According to r2SCAN, monoclinic BeRbCsF$_4$ (space group P2$_1$/m, #11) has a volume per atom of 18.8 Å³/atom. At the r2SCAN level, orthorhombic NpLaN$_3$ (space group Pnma, #62) shows a volume per atom of 14.9 Å³/atom. At the r2SCAN level, cubic CaF$_2$ shows a volume per atom of 13.4 Å³/atom. As measured, CaF2 (Fm-3m) has a volume of 13.59 Å³/atom (298 K, diffraction). At the r2SCAN+U+rVV10 level, monoclinic CuCs$_4$Sb$_2$Cl$_{12}$ (space group C2/m, #12) shows a volume per atom of 29.7 Å³/atom. At the r2SCAN+rVV10 level, triclinic KSbSeS (space group P$\bar{1}$, #2) shows a volume per atom of 30.4 Å³/atom. At the r2SCAN level, Fe2Pd3 (space group Cmcm) shows a volume per atom of 14.2 Å³/atom. According to r2SCAN, triclinic Zn$_2$Ag$_2$Ba (space group P$\bar{1}$, #2) has a volume per atom of 24.1 Å³/atom. At the r2SCAN level, orthorhombic Pt$_2$PdCdO$_6$ (space group Cmmm, #65) shows a volume per atom of 11.7 Å³/atom. At the r2SCAN+rVV10 level, monoclinic Y$_4$SbAs$_2$P (space group P2/m, #10) shows a volume per atom of 25.2 Å³/atom. According to r2SCAN, orthorhombic P (space group Imma, #74) has a volume per atom of 16.0 Å³/atom. In the lab, P (Cmce) shows a volume of 19.03 Å³/atom (293 K, diffraction). At the r2SCAN+U level, rhombohedral SnIn$_2$CoO$_6$ (space group R3, #146) shows a volume per atom of 12.1 Å³/atom. According to r2SCAN, rhombohedral AgSbS$_2$O$_8$ (space group R$\bar{3}$, #148) has a volume per atom of 12.8 Å³/atom.